Q: What does PBE+U give for the (0001) surface of geikielite (MgTiO3) [R-3, rhombohedral] (4.6-Å-thick slab)?
A: The ionization potential is 4.94 eV.

Q: What does SevenNet-0+D3(BJ) (machine-learned potential) give for a neutral N vacancy (site 6 of 8) in Ge3Si3N8 [Pm] (28-atom cell, from the pure elements)?
A: The defect formation energy is 3.19 eV.

Q: What does DFT (PBE) give for B33 ZrNi [Cmcm] (remark: doubtful: it includes the strain energy of another functional's geometry)?
A: The E_form is -0.46 eV per atom.
In the lab, it shows a formation enthalpy of -97.1 kJ/mol (powder, calorimetry).

Task: estimate the DFT (PBEsol) result for PtNi3 (110) [P4/mmm, tetragonal] (3.7-Å-thick slab).
Answer: E_vac − E_F 5.37 eV

Task: estimate the r2SCAN+D3(BJ) result for HfSnSe2Te2 [Pm].
Answer: mean layer spacing 6.616 Å

Task: estimate the DFT (PBE) result for ordered Ga0.4Al0.6As [R3m, rhombohedral].
Answer: effective mass of electrons 0.06 mₑ

Q: What does MACE-MPA-0 (machine-learned potential) give for the (100) surface of Y2AlSi2 [Immm] (8.1 Å film)?
A: The γ_surf is 1.33 J/m².

Task: estimate the rSCAN result for HfMoN2 [P-6, hexagonal].
Answer: mean density of states in a window of roughly ±0.4 eV centred on E_F 0.188 states/eV per atom

Q: What does DFT (PBE) give for a V_Ti× center (5-fold site) in ordered Ba0.5Sr0.5TiO3 [P4mm, tetragonal] (30-atom supercell) (remark: doubtful: the moment doesn't fit the electron count, so bands are partly filled on this k-mesh)?
A: The total magnetization of the cell is 3.874 μ_B and the maximum local spin moment is 0.541 μ_B.

Q: What does DFT-LDA give for ordered PtGe0.5Si0.5 (010) [P21/m, monoclinic] (3.6-Å-thick slab)?
A: The E_vac − E_F is 5.04 eV.

Task: estimate the DFT (r2SCAN) result for a Cu_i× center in ordered InAs0.5Sb0.5 [P3m1, trigonal] (36-atom supercell).
Answer: greatest distance moved by any host atom 0.067 Å

Q: What does DFT (r2SCAN) give for a N_O center (next to 1 Si) in sillimanite (Al2SiO5) [Pnma, orthorhombic] (substituted fraction x = 1/20)?
A: The total magnetization of the cell is 1 μ_B and the maximum local spin moment is 0.574 μ_B.

Task: estimate the DFT (PBEsol) result for Pt2Mo-type VNi2 (001) [Immm, orthorhombic] (7.5-Å-thick slab).
Answer: mean density of states in a window of roughly ±0.2 eV centred on E_F 1.421 states/eV per atom

Q: What does DFT (PBEsol) give for MnFe2Co2 (001) [C2/m, monoclinic] (8.9-Å-thick slab)?
A: The mean density of states in a window of roughly ±0.2 eV centred on E_F is 1.083 states/eV per atom, the DOS spin polarization near E_F is 2.39 % and the maximum local spin moment is 2.659 μ_B.

Q: What does DFT (PBEsol) give for the (110) surface of α-Sn [Fd-3m] (11.6 Å film, hydrogen-capped)?
A: The excess energy per unit surface area vs. the bulk and free H2 molecules is 0.475 J/m².

Q: What does PET-MAD-S 1.6 (machine-learned potential) give for RuRh3Al4 [Im-3m]?
A: The polycrystalline shear wave velocity is 3.770 km s⁻¹ and the Debye temperature from elastic constants is 525.9 K.